[DFT (LDA)] Ta3NbSe8 in P-3m1: volume = 20.4 Å³ per atom
[DFT-PBEsol] LaPtNi2Pd2 in Cmmm: volume = 16.4 Å³ per atom
[SevenNet-l3i5 (machine-learned potential)] Cu2Ge3O8 in C2/m (remark: not the ground state): volume = 10.8 Å³ per atom
[DFT-PBEsol] Mn3Re3Cd2Ge4 in Cmmm: volume = 16.8 Å³ per atom
[DFT-PBEsol] MgZnS2 in P3m1: volume = 20.9 Å³ per atom
[rev-vdW-DF2] ordered Sn0.5Ge0.5Se2 in P2/m: volume = 24.5 Å³ per atom
[SevenNet-l3i5 (machine-learned potential)] SrCaMgPBi in Cmc21: volume = 29.2 Å³ per atom
[EAM (force field)] TiW3 in Fm-3m: volume = 16.3 Å³ per atom
[DFT (r2SCAN)] SrZrAs2O8 in C2/m: volume = 15.0 Å³ per atom
[DFT-PBEsol] chalcopyrite silver aluminum telluride: volume = 29.8 Å³ per atom [expt.: volume = 29.31 Å³/atom (diffraction)]
[DFT-PBEsol] Cd2Sn2BiSb3 in C2: volume = 35.0 Å³ per atom
[PET-OMat-S (machine-learned potential)] Ca4Mg3CoS8 in Fmm2: volume = 21.0 Å³ per atom
[MACE-MPA-0 (machine-learned potential)] AgTaS3 in Cmcm: volume = 18.9 Å³ per atom [expt.: volume = 18.39 Å³/atom (diffraction)]
[DFT (r2SCAN)] CaNi3PdGa6 in Amm2: volume = 15.2 Å³ per atom
[DFT-PBEsol] TiAl3Cu12 in Fmm2: volume = 12.0 Å³ per atom
[DFT-PBEsol] NbW3Mo in Fmm2: volume = 15.9 Å³ per atom